{"formula": "VHfSe3Te", "sg": "Pm", "case": "without spin polarization", "xc": "rev-vdW-DF2", "mean atomic volume [Å3/atom]": 23}
{"formula": "AuPtCu7", "sg": "Imm2", "case": "+2.4% biaxial strain parallel to (100)", "xc": "DFT (r2SCAN)", "mean atomic volume [Å3/atom]": 13}
{"formula": "AlTi2C MAX phase", "case": "+3% biaxial strain parallel to (10-10)", "xc": "hybrid DFT (HSE06)", "mean atomic volume [Å3/atom]": 14}
{"formula": "NiIr2", "sg": "P-3m1", "xc": "PET-OMat-S (machine-learned potential)", "mean atomic volume [Å3/atom]": 13}
{"formula": "AlGaBP3", "sg": "Cm", "xc": "MS0", "mean atomic volume [Å3/atom]": 17}
{"formula": "Ga3In2P4As", "sg": "Cm", "case": "under uniaxial strain of -2% in the [100] direction", "xc": "DFT (PBEsol)", "mean atomic volume [Å3/atom]": 22}
{"formula": "Zr2HfO", "sg": "C2", "case": "pressure: 9 GPa", "xc": "DFT (r2SCAN)", "mean atomic volume [Å3/atom]": 17}
{"formula": "TaC", "sg": "P-62m", "experiment": "TaC (Fm-3m): volume 11.04 Å³/atom (diffraction)", "xc": "PET-MAD-S 1.6 (machine-learned potential)", "mean atomic volume [Å3/atom]": 12}
{"formula": "Zn2Ni4ZrGe", "sg": "P4/mmm", "xc": "hybrid DFT (HSE06)", "mean atomic volume [Å3/atom]": 13}
{"formula": "Al4Pd5Y", "sg": "P4/mmm", "xc": "HISS", "mean atomic volume [Å3/atom]": 15}
{"formula": "Pb7S2Se2Te3", "sg": "R-3m", "xc": "MACE-MPA-0 (machine-learned potential)", "mean atomic volume [Å3/atom]": 31}
{"formula": "Cu8Au", "sg": "I4/mmm", "xc": "hybrid DFT (HSE06)", "mean atomic volume [Å3/atom]": 13}